ScLaRu2Sn2 (P4mm) by mBEEF => computed energy band gap 0.0 eV
Mg2SiO4 (P-3m1), +0.5% biaxial strain in the (0001) plane by evGW0@r2SCAN => computed energy band gap 8.0 eV [experimental value: unstrained Mg2SiO4 (forsterite, Pnma): band gap = 7.8 eV]
SbTe5 (P2/m), +1% biaxial strain in the (001) plane by OFR2 => computed energy band gap 0.0 eV
2H-NbSe2 by BEEF-vdW => computed energy band gap 0.0 eV [experimental value: band gap = 0 eV (a metal, no gap)]
SrAg2GeS4 (I222) by DFT-HSE06 => computed energy band gap 1.4 eV [experimental value: SrAg2GeS4 (tetragonal Ag2BaGeS4 type, I-42m): band gap = 1.73 eV (powder, diffuse reflectance)]
HfTiSn2C4 (P3m1), -2% biaxial strain in the (11-20) plane by WC => computed energy band gap 1.0 eV
SiTe (Cmc2_1) by LAK => computed energy band gap 0.8 eV [experimental value: SiTe (amorphous): optical gap = 1.24 eV (mobility edge to mobility edge transition, pump-probe reflectivity)]
anatase-type SnO2 (I41/amd) by DFT-r2SCAN => computed energy band gap 2.3 eV [experimental value: SnO2 (rutile, P42/mnm): band gap = 3.5 eV]
NaAgF6 (R-3), -1% uniaxial strain along [1-100] by DFT-HSE06 => computed energy band gap 3.6 eV
Al2SSe2 (I41md) by B3LYP => computed energy band gap 4.0 eV
BS (Fmm2) by rVV10 => computed energy band gap 2.0 eV [experimental value: BS (rhombohedral layered r-BS, R-3m): band gap = 3.1 eV (powder, 300 K, UV-visible absorption spectroscopy)]
rock salt CaO (Fm-3m), -2% biaxial strain in the (110) plane by DFT-HSE06 => computed energy band gap 5.2 eV [experimental value: unstrained CaO (Fm-3m): optical gap = 6.9 eV (at an unstated temperature)]